Computed values

When SiC (No. 40) is calculated with AM05 (remark: doubtful: it includes the strain energy of another functional's geometry), the formation enthalpy is 0.73 eV atom⁻¹. In the lab, SiC (F-43m) shows a formation enthalpy of -73.1 kJ/mol (give or take 0.033, at 298 K).
We ran rVV10 on Hf2CrMn2Fe (No. 12) (remark: doubtful: it includes the strain energy of another functional's geometry) and found that its formation enthalpy is -0.24 eV atom⁻¹.
We ran optB88-vdW on WNbSiN (Pmm2) and found that its formation enthalpy is -0.32 eV atom⁻¹.
We ran HSE06 on Li2NaZnF6 (I4/m) and found that its formation enthalpy is -2.24 eV atom⁻¹.
When Mg4SSe3 (Pmmm) is calculated with GGA-PBEsol, the formation enthalpy is -1.31 eV atom⁻¹.
When Hf3Ag2AuZn6 (No. 71) is calculated with SOGGA, the formation enthalpy is -0.15 eV atom⁻¹.
When MoNb3C2N2 (No. 156) is calculated with BEEF-vdW, the formation enthalpy is -0.60 eV atom⁻¹.
When PbAl2S4 (I422) is calculated with optB88-vdW, the formation enthalpy is -1.21 eV atom⁻¹.
We ran TPSS on Rb2AuBr (No. 166) and found that its formation enthalpy is -0.97 eV atom⁻¹.
When CsSbO2 (No. 15) is calculated with WC (remark: doubtful: it includes the strain energy of another functional's geometry), the formation enthalpy is -1.54 eV atom⁻¹.
We ran HSE06 on MoVSi (P4/nmm) (remark: doubtful: it includes the strain energy of another functional's geometry) and found that its formation enthalpy is -0.47 eV atom⁻¹.
We ran rSCAN on Mg2Sc2Rh3 (No. 166) (remark: doubtful: it includes the strain energy of another functional's geometry) and found that its formation enthalpy is -0.71 eV atom⁻¹.